{"compound": "InGaS2", "space_group": "P-3m1", "system": "neutral Ga on the In site (Ga_In), 32-atom supercell at +0.75% equibiaxial strain parallel to (0001), pure elements as reservoirs", "method": "PET-OMAD-S+D3(BJ) (machine-learned potential)", "formation energy [eV]": -0.29}
{"compound": "Fe6PtPd", "space_group": "P4/mmm", "system": "Cr atom occupying a Fe lattice site (Cr_Fe) (site 2 of 2), 1 in every 24 substituted", "method": "GGA-PBEsol", "remark": "doubtful", "substitution energy [eV]": -0.38}
{"compound": "pyrite-type PtSb2", "space_group": "Pa-3", "system": "(001) surface, film thickness 9.8 Å", "method": "DFT-LDA", "density of states within about 0.2 eV of the Fermi level [states/eV per atom]": 0.382}
{"compound": "WC", "space_group": "Fm-3m", "method": "GGA-PBEsol", "density of states within about 0.4 eV of the Fermi level [states/eV per atom]": 0.489}
{"compound": "post-perovskite CaIrO3", "system": "neutral O vacancy (V_O) (5-fold site), calculated in a cell of 30 atoms", "method": "DFT-LDA", "density of states within about 0.4 eV of the Fermi level [states/eV per atom]": 0.507}
{"compound": "rock-salt HfN", "system": "Sn atom occupying a Hf lattice site (Sn_Hf), 12.5% Sn doping", "method": "GGA-PBEsol", "lattice constant a [Å]": 4.558, "mean distance from the doped site to its 6 nearest neighbours [Å]": 2.383, "change in volume per atom [%]": 4.608}
{"compound": "Al2O3", "space_group": "P3121", "system": "(0001) surface, 5.5 Å film", "method": "PET-OMAD-S (machine-learned potential)", "surface energy [J/m²]": 1.48, "measured": "Al2O3 (phase not stated): mean surface energy 0.905 J/m² (face)"}
{"compound": "IrCuAl3", "space_group": "P3m1", "method": "GGA-PBE", "density of states within about 0.2 eV of the Fermi level [states/eV per atom]": 0.202}
{"compound": "Zr2S3Se", "space_group": "P3m1", "system": "neutral Se on the S site (Se_S) (site 2 of 3), calculated in a cell of 24 atoms", "method": "GFN1-xTB (tight binding)", "remark": "doubtful: it relaxed to a cell whose proportions differ from the given one's by over 8%", "density of states within about 0.4 eV of the Fermi level [states/eV per atom]": 0.589}
{"compound": "TiNbSi4", "space_group": "F222", "method": "GGA-PBE", "formation energy [eV per atom]": -0.54}
{"compound": "WCoAl", "space_group": "P3112", "system": "(0001) surface, film thickness 10.7 Å", "method": "r²SCAN", "theoretical band gap [eV]": 0.00}
{"compound": "Cu4Al3", "space_group": "C2/m", "method": "PET-OMAD-S (machine-learned potential)", "volume [Å³ per atom]": 12.8}
{"compound": "Mo5B2Si", "space_group": "Fmmm", "system": "C substituting for B, 1 in 8", "method": "DFT-LDA", "remark": "doubtful: it includes the strain energy of another functional's geometry", "substitution energy [eV]": 1.66}
{"compound": "TaSe2", "space_group": "P63/mmc", "system": "sheet, 4 layers", "method": "DFT-LDA", "density of states within about 0.2 eV of the Fermi level [states/eV per atom]": 0.787}
{"compound": "Al2NP", "space_group": "R-3m", "system": "(11-20) surface, film thickness 9.4 Å", "method": "GGA-PBEsol", "mean distance to the nearest neighbour [Å]": 2.027, "distance between the film's outermost nuclei [Å]": 9.945, "shortest distance between two atoms [Å]": 1.892}
{"compound": "LaSi2TaO8", "space_group": "I-4m2", "method": "GGA-PBEsol", "lattice constant a [Å]": 6.882, "lattice constant c [Å]": 5.998, "density [g/cm³]": 5.892, "mean distance to the nearest neighbour [Å]": 1.751, "shortest distance between two atoms [Å]": 1.642}
{"compound": "GaAlSbAs", "space_group": "I212121", "method": "PET-MAD-S 1.6 (machine-learned potential)", "volume [Å³ per atom]": 25.9}
{"compound": "SrHfRu2Ge2", "space_group": "Pmn21", "system": "(100) surface, film thickness 6.6 Å", "method": "GGA-PBE", "theoretical band gap [eV]": 0.00}
{"compound": "fluorite CdF2", "method": "GGA-PBEsol", "volume [Å³ per atom]": 13.1, "measured": "volume 13.03 Å³/atom (diffraction)"}
{"compound": "Na4FeO4", "space_group": "P-1", "method": "DFT-LDA", "largest spin moment on one atom [μB]": 2.885, "measured": "ordered moment 3.36 μB (for Fe, 2 K, neutron powder diffraction)"}
{"compound": "NaLiGa2Te4", "space_group": "I-4", "system": "(100) surface, film thickness 6.8 Å", "method": "r²SCAN", "electron affinity [eV]": 3.71}
{"compound": "Zr5CN4", "space_group": "I4/mmm", "method": "SevenNet-l3i5 (machine-learned potential)", "elastic constant C44 [GPa]": 105.1}
{"compound": "CdZrCSe", "space_group": "P3m1", "system": "(11-20) surface, film thickness 6.0 Å", "method": "GGA-PBE", "ionization energy [eV]": 3.55}
{"compound": "LaSi2NbO8", "space_group": "I-4m2", "system": "(100) surface, film thickness 10.4 Å", "method": "GGA-PBEsol", "theoretical smallest direct gap [eV]": 2.444}
{"compound": "WN", "space_group": "P63mc", "system": "(10-10) surface, film thickness 10.0 Å", "method": "r²SCAN", "density of states within about 0.4 eV of the Fermi level [states/eV per atom]": 0.565}
{"compound": "AgO", "system": "(101)-oriented film, around 8 Å in thickness", "method": "GGA-PBEsol", "work function [eV]": 5.53}
{"compound": "Mg6SiSnGe", "space_group": "Imm2", "system": "(100) surface, 9.2 Å film", "method": "GGA-PBEsol", "ionization energy [eV]": 3.83}
{"compound": "SnPtS2Se2", "space_group": "C2/m", "method": "r²SCAN+rVV10+SOC", "remark": "doubtful", "electron effective mass [electron masses]": 0.45}
{"compound": "MnSb", "space_group": "P63/mmc", "system": "(10-10) surface, film thickness 10.3 Å", "method": "GGA-PBEsol", "mean distance to the nearest neighbour [Å]": 2.671, "distance between the film's outermost nuclei [Å]": 9.281, "shortest distance between two atoms [Å]": 2.651}
{"compound": "TaSi3C4", "space_group": "P3m1", "system": "Sc substituting for Ta, 1 in 4", "method": "GGA-PBE", "lattice constant a [Å]": 3.164, "lattice constant c [Å]": 10.67, "mean distance from the doped site to its 4 nearest neighbours [Å]": 2.146, "change in volume per atom [%]": 0.593}
{"compound": "WC-type NbN", "space_group": "P-6m2", "method": "GGA-PBEsol", "density of states within about 0.4 eV of the Fermi level [states/eV per atom]": 0.157}
{"compound": "1T-FeI2", "system": "2D slab, 2-layer", "method": "rVV10", "theoretical band gap [eV]": 0.00}